We ran r2SCAN meta-GGA on ZnSnN2 in P3m1, No. 156 and found that its cell volume per atom is 14 A^3/atom.
When rock-salt SnSb in Fm-3m, No. 225 (+1% [001] uniaxial strain, lateral dimensions fixed) is calculated with DFT (PBEsol), the density of states N(E) averaged over approximately EF ± 0.2 eV is 0.455 states/eV per atom, the average band velocity magnitude at EF is 13.43 10⁵ m/s, the total energy per atom referenced to zero strain is 1.271 meV atom⁻¹ and the uniaxial normal stress (compression negative) is 1.378 GPa.
We ran r2SCAN meta-GGA on HfSnO4 in P-421m and found that its cell volume per atom is 12 A^3/atom.
We ran r2SCAN meta-GGA on Cu3Ga in Pm-3m, No. 221 (constrained to the Ni3Ga lattice) and found that its minimum optical phonon frequency ω_min at the Γ point (imaginary modes negative) is 191.8 cm-1.
We ran GLLB-SC on Cd3SSe2 in R3 (+1% biaxial strain in the (0001) plane) and found that its electron band mass is 0.12 m_e.
When GeO2 in Pa-3 is calculated with rigid-ion Morse (force field), the modulus of rigidity (Hill average) is 121.7 GPa, the Hill-averaged Young's modulus is 321.3 GPa, the elastic stiffness c11 is 461.6 GPa, the elastic stiffness c12 is 214.2 GPa, the elastic stiffness c44 is 120.5 GPa and the Hill-averaged Poisson ratio is 0.320. Experimentally, GeO2 (amorphous, vitreous) has a Young's modulus of 45 GPa (77 K) and a Poisson's ratio of 0.19 (77 K). Experimentally, GeO2 (tetragonal, P42/mnm) has a shear modulus of 150 GPa (isotropic average).
We ran MACE-MPA-0 (machine-learned potential) on ordered InP0.5As0.5 in P3m1, No. 156 and found that its bulk elastic modulus is 59 GPa.
When CoCuSi2 in Pmc21, No. 26 (-1% (001) biaxial strain) is calculated with DFT (PBEsol), the density of states N(E) averaged over approximately EF ± 0.2 eV is 0.292 states/eV per atom, the total energy per atom referenced to zero strain is 1.921 meV atom⁻¹ and the average in-plane stress (tensile positive) is -2.760 GPa.
We ran DFT (PBEsol) on ScAlO3 in Cm, No. 8 and found that its E_f is -3.3 eV per atom.
When WMo2N3 in P63/mmc, No. 194 (-0.8% (0001) biaxial strain) is calculated with WC, the calculated Eg is 0.0 eV.
When ordered In0.25Al0.75As in R3m, No. 160 is calculated with DFT (PBE), the directional harmonic mean hole mass ⟨1/mh*⟩⁻¹ is 0.183 m_e.
We ran PBE0@PBE on HfZrCl8 in P2 (+1.5% biaxial strain in the (001) plane, other dimensions held) and found that its calculated Eg is 6.0 eV.
We ran DFT (PBE) on a nanosheet of GeCrTe3 (strained +1% along both in-plane axes) and found that its valence band maximum below the vacuum level is 5.1 eV.
When MgLa2Ge2 in P4/mbm, No. 127 (-1% axial strain in the [110] direction) is calculated with DFT (PBEsol), the cell volume per atom is 25 A^3/atom.
When wurtzite HgTe in P63mc (+0.75% biaxial strain in the (11-20) plane) is calculated with SCAN, the calculated Eg is 0.0 eV. As measured, unstrained HgTe (phase not stated) has a band gap of 0.0 eV (zero-gap material).
When MnZnAl4Te8 in C2, No. 5 is calculated with MACE-MPA-0 (machine-learned potential), the E_f is -0.4 eV per atom.
When TaGeC2 in P3m1, No. 156 (P3m1 configuration, 25% heteroatomic pairs) is calculated with DFT-LDA, the cell volume per atom is 13 A^3/atom.
When HgGaSeTe in C2, No. 5 is calculated with MACE-MPA-0 (machine-learned potential) (remark: doubtful: it relaxed to a cell whose proportions differ from the given one's by over 8%; without LO-TO splitting), the top zone-centre optical mode is 223 cm-1.
We ran DFT (PBEsol) on Mo2RhPt in Pmm2, No. 25 (-0.8% (100) biaxial strain) and found that its longest center-to-vertex distance in the Mo coordination polyhedron is 2.800 Å and its lattice strain perpendicular to the (100) planes is 1.038 %.
We ran DFT (PBEsol) on VPt3 in Pm-3m and found that its cell volume per atom is 14 A^3/atom. Experiment gives it a volume of 14.49 Å³/atom (diffraction).
When Ti3NbNi2Al6 in P2/m, No. 10 is calculated with DFT (PBE), the calculated Eg is 0.0 eV.
When Si3GeSn2 in Imm2, No. 44 is calculated with DFT (PBEsol), the unit-cell edge length a is 4.117 Å, the lattice constant b is 4.134 Å, the lattice constant c is 17.56 Å, the D_calc is 4.381 g/cm3, the mean nearest-neighbor separation is 2.498 Å and the shortest Si–neighbor distance in the first coordination shell is 2.416 Å.
We ran DFT-LDA on Pb3MgS4 in R-3m, No. 166 (remark: doubtful: the gap is so narrow that the bands may be inverted) and found that its electron band mass is 0.26 m_e.
When Zr2PdNi in P4/mmm is calculated with DFT (PBE), the density of states N(E) averaged over approximately EF ± 0.2 eV is 1.192 states/eV per atom and the average band velocity magnitude at EF is 3.510 10⁵ m/s.